Calculated properties

crystal; space group; case; functional; result; experimental value
BaVSe3; P63/mmc; spins ferromagnetic; LDA; "cell length a 6.819 Å; lattice parameter c 5.727 Å; ρ 6.124 g/cm³; nearest-neighbor distance averaged over all atoms 2.655 Å"; BaVSe3 (P63/mmc): a = 6.999, c = 5.862 Å (295 K)
NbW3S8; P-6m2; -; rev-vdW-DF2; "cell length a 3.206 Å; lattice parameter c 24.59 Å; ρ 6.834 g/cm³; nearest-neighbor distance averaged over all atoms 2.430 Å"; -
TiSi2; Immm; -; GGA-PBEsol; "cell length a 2.930 Å; unit-cell edge length b 3.391 Å; lattice parameter c 8.339 Å; ρ 4.170 g/cm³; nearest-neighbor distance averaged over all atoms 2.624 Å"; TiSi2 (Fddd): density = 4.12 g/cm³ (X-ray density)
VNiSb; F-43m; -; GGA-PBEsol; "cell length a 5.816 Å; ρ 7.811 g/cm³; nearest-neighbor distance averaged over all atoms 2.519 Å"; a = 5.78 Å (half-Heusler)
anti-ThCr2Si2-type Er2BiO2; I4/mmm; at a pressure of 4 GPa; GGA-PBEsol; "cell length a 3.732 Å; lattice parameter c 13.44 Å; ρ 10.21 g/cm³; nearest-neighbor distance averaged over all atoms 2.433 Å; smallest first-neighbour distance of oxygen 2.176 Å; maximum distance from O to its first-shell neighbors 2.176 Å"; Er2BiO2 (I4/mmm) at ambient pressure: a = 3.845 Å (powder)
Cu2CdSnO4; C2/m; -; GGA-PBEsol; "cell length a 11.76 Å; unit-cell edge length b 3.258 Å; lattice parameter c 5.913 Å; ρ 6.293 g/cm³; nearest-neighbor distance averaged over all atoms 1.912 Å; β (conventional cell) 100.5 °"; -
Mn3Ni3AsP2; P-6; -; GGA-PBEsol; "cell length a 5.882 Å; lattice parameter c 3.424 Å; ρ 7.734 g/cm³; nearest-neighbor distance averaged over all atoms 2.268 Å"; -
HfGe2SiO8; P3; biaxial ε_∥ = +1.2%, (0001) plane; GGA-PBE; "cell length a 5.467 Å; lattice parameter c 9.424 Å; ρ 3.266 g/cm³; nearest-neighbor distance averaged over all atoms 1.716 Å; smallest first-neighbour distance of germanium 1.735 Å; maximum distance from Ge to its first-shell neighbors 1.772 Å"; -
Hf2ZrSe3Te3; Cm; -2% uniaxial strain along [010]; PBE+D3(BJ); "cell length a 19.86 Å; unit-cell edge length b 3.721 Å; lattice parameter c 6.436 Å; ρ 7.460 g/cm³; nearest-neighbor distance averaged over all atoms 2.726 Å; smallest first-neighbour distance of hafnium 2.644 Å"; -
Cd2Mn3O8; C2/m; -3% biaxial strain in the (010) plane; LDA; "cell length a 10.30 Å; unit-cell edge length b 5.873 Å; lattice parameter c 4.715 Å; ρ 6.387 g/cm³; nearest-neighbor distance averaged over all atoms 1.886 Å; smallest first-neighbour distance of oxygen 1.832 Å"; Cd2Mn3O8 (C2/m): a = 10.8, b = 5.8, c = 4.93 Å (powder X-ray diffraction, on the paper's own axes)
LiCoMn2O6; C2/m; -; PBE+U; "cell length a 12.88 Å; unit-cell edge length b 2.883 Å; lattice parameter c 5.815 Å; β (conventional cell) 105.6 °"; -
LaAu3SiAl; P2/m; -4.5% uniaxial strain along [100]; GGA-PBE; "cell length a 5.160 Å; unit-cell edge length b 4.524 Å; lattice parameter c 5.662 Å; ρ 10.99 g/cm³; nearest-neighbor distance averaged over all atoms 2.753 Å; smallest first-neighbour distance of lanthanum 3.155 Å"; -
Li6Mn5O12; C2; -; PBE+U; "cell length a 5.188 Å; unit-cell edge length b 8.643 Å; lattice parameter c 9.557 Å; β (conventional cell) 97.90 °"; -
AgAl; P-6m2; -; GGA-PBEsol; "cell length a 2.918 Å; lattice parameter c 4.388 Å; ρ 6.921 g/cm³; nearest-neighbor distance averaged over all atoms 2.766 Å; smallest first-neighbour distance of aluminum 2.766 Å; maximum distance from Al to its first-shell neighbors 2.918 Å"; -
NbMoCN; R3m; biaxial ε_∥ = -3%, (0001) plane; GGA-PBE; "cell length a 3.042 Å; lattice parameter c 15.78 Å; ρ 8.464 g/cm³; nearest-neighbor distance averaged over all atoms 2.117 Å; smallest first-neighbour distance of nitrogen 2.180 Å; maximum distance from N to its first-shell neighbors 2.386 Å"; -
HfNbC2; P4/mmm; biaxial ε_∥ = +3%, (001) plane; GGA-PBEsol; "cell length a 3.297 Å; lattice parameter c 4.469 Å; ρ 10.10 g/cm³; nearest-neighbor distance averaged over all atoms 2.234 Å; smallest first-neighbour distance of hafnium 2.234 Å; maximum distance from Hf to its first-shell neighbors 2.331 Å"; -